Compound, Space group, System, experiment, Theory, Remark, Result
rhombohedral Au₂CuSn, R3m, -, -, PET-MAD-S 1.6 (machine-learned potential), -, shear modulus (Hill average) 10.20 GPa; Young's modulus (Hill average) 29.46 GPa; elastic constant C11 115.4 GPa; elastic constant C12 85.18 GPa; elastic constant C13 77.44 GPa; elastic constant C33 92.20 GPa
ferroelectric LiNbO₃, R3c, "Nb-site Ge (GeNb), on 1 of 8 sublattice sites", -, r2SCAN, -, substitution energy 6.91 eV
delafossite AgInO2, R-3m, "Cr substituting for In, 1 in 7", "AgInO2 (R-3m): optical gap = 2.1 eV (from a Tauc plot, at an unstated temperature, by diffuse reflectance, on a powder)", HSE06, -, calculated widest gap near the Fermi level 1.818 eV; calculated gap between filled and empty levels 1.818 eV; net spin moment of the cell 3 μB; largest spin moment on one atom 2.902 μB
orthorhombic LaCrSe₃ (010) surface, Pnma, t_film = 5.9 Å, -, SOGGA, -, largest spin moment on one atom 2.930 μB
tetragonal Li₂O (100) surface, P4₂/mnm, t_film = 10.7 Å, -, sX-LDA, -, calculated smallest direct gap 3.331 eV
orthorhombic Cr₂CoC (100) surface, Pnma, t_film = 7.7 Å, -, PBEsol, -, work function 4.81 eV
tetragonal Ti₅RhSb₂ (101) surface, I4/mcm, t_film = 11.5 Å, -, r2SCAN+SOC, -, density of states within about 0.2 eV of the Fermi level 1.107 states/eV per atom
monoclinic In₅CPN₃, Cm, -, -, PBEsol, -, mean distance from P to its 6 nearest neighbours 2.704 Å
FrRb2TaTe4, I-42m, "neutral Ta vacancy, 32-atom cell", -, PBEsol, -, net spin moment of the cell 3 μB; largest spin moment on one atom 0.443 μB
monoclinic Cd₂P₃I (010) surface, C2/c, t_film = 4.6 Å, -, HSE06, -, electron affinity 3.75 eV
hexagonal NaZnP, P6₃/mmc, -, -, PBEsol, -, calculated widest gap near the Fermi level 1.094 eV; calculated gap between filled and empty levels 1.094 eV
ZrSn3Se8, P2/m, "sheet, 2 layers", -, HSE06+D3, -, ionization energy 6.44 eV
TiZnGa, -, "(11-20)-cut slab, around 8 angstroms thick, outermost gallium swapped out for indium", -, HSE06, -, density of states within about 0.2 eV of the Fermi level 0.387 states/eV per atom
trigonal Sc₃N₂, P-3m1, "neutral interstitial H atom (Hᵢ), supercell of 35 atoms, under scandium-rich conditions", -, optB88-vdW, doubtful: it includes the strain energy of another functional's geometry, formation energy -0.85 eV
tetragonal BaZn₂InSn (100) surface, P4/nmm, t_film = 9.3 Å, -, PBEsol, doubtful, density of states within about 0.2 eV of the Fermi level 0.408 states/eV per atom
tetragonal ZrVGe, I4/mmm, "vanadium-site Hf (Hf_V), on 1 of 10 sublattice sites", -, r2SCAN, -, density of states within about 0.4 eV of the Fermi level 0.580 states/eV per atom